Simulation summary

Formula	Space group	Case	Theory	Remark	Conduction band minimum below the vacuum level [eV]	measured
germanium (Ge)	-	(111) face, H-capped slab of thickness 19.7 Å	DFT-PBE	-	3.75	-
alpha-gallium sesquioxide(0001)	R-3c, #167	slab thickness = 9.0 Å	RPBE+D3	-	3.96	Ga2O3 (C2/m): electron affinity 4 eV
SiGe	Pnma	(001) surface, 10.3 Å film, hydrogen-capped	HSEsol	-	3.56	-
monoclinic ordered Mg<sub>0.5</sub>Zn<sub>0.5</sub>Cl<sub>2</sub>	C2/m, #12	two-dimensional (2D) nanosheet, layer number N = 1	HSE06@PBE	-	2.91	-
chalcopyrite CuAlS2	I-42d	(110) surface, 9.4 Å film	DFT-PBE	-	4.05	-
boron nitride (BN)	-	two-dimensional (2D) nanosheet	DFT-PBE	-	1.14	-
alpha-quartz silicon(IV) oxide(0001)	P3<sub>2</sub>21, #154	slab thickness = 9.1 Å	PBE+D3(BJ)	-	4.65	SiO2 (amorphous): electron affinity 0.9 eV (298 K)
monoclinic ordered W<sub>0.5</sub>Mo<sub>0.5</sub>S<sub>2</sub>	Cm, #8	two-dimensional (2D) nanosheet, 2-layer slab	HSE06@PBE	doubtful	3.77	-
monoclinic GeN<sub>2</sub>OSi(001)	P2<sub>1</sub>, #4	slab thickness = 19.2 Å	hybrid DFT (HSE06)	-	3.15	-
hexagonal ordered ZnS<sub>0.5</sub>Se<sub>0.5</sub>(10-10)	P6<sub>3</sub>mc, #186	slab thickness = 16.8 Å	DFT (LDA)	-	4.31	-
elemental silicon (Si)	-	(110) face, H-capped slab of thickness 7.7 Å	DFT-PBEsol	-	3.62	-
aluminium antimonide (AlSb)	-	(110) face, slab thickness = 4.4 Å	DFT-PBE	-	3.70	electron affinity 3.65 eV (single crystal, (110) face, photoelectric threshold minus gap)
SnGeTe2	Cm	(010) surface, 6.4 Å film	LAK	-	4.04	-
trigonal AlGaInP<sub>3</sub>(11-20)	P3m1, #156	slab thickness = 9.9 Å	DFT-PBEsol	-	4.43	-
monoclinic silver tetrachloroaluminate (AgAlCl<sub>4</sub>)	C2/m, #12	two-dimensional (2D) nanosheet, layer number N = 1	HSE06@PBE	-	2.80	-
rhombohedral ordered Sn<sub>0.5</sub>Ge<sub>0.25</sub>Si<sub>0.25</sub>(11-20)	R3m, #160	H-capped slab of thickness 6.4 Å	hybrid DFT (HSE06)	-	3.14	-
tetragonal O<sub>6</sub>Sr<sub>2</sub>TiZr(100)	I4/m, #87	slab thickness = 5.6 Å	DFT-PBEsol	-	1.81	-
dithallium oxide (Tl<sub>2</sub>O)	-	two-dimensional (2D) nanosheet	DFT (LDA)	-	4.12	-
HSnPO3	Cc	sheet, 1 layer	TPSS	-	1.87	-
trigonal AlAsInSb(11-20)	P3m1, #156	slab thickness = 13.0 Å	DFT (r2SCAN)	-	4.03	-
AlPO4	P21	(001) surface, 4.5 Å film	PBE+D3	-	2.72	-
zinc monoxide (ZnO)	-	(10-10) face, slab thickness = 11.4 Å	DFT-PBE	-	4.90	electron affinity 4.6 eV ((10-10) face)
InAlSe2	-	sheet	DFT-PBE	-	4.16	-
rutile SnO2	P42/mnm	(100) surface, 12.1 Å film	DFT (r2SCAN)	-	6.57	SnO2 (P42/mnm): electron affinity 4.8 eV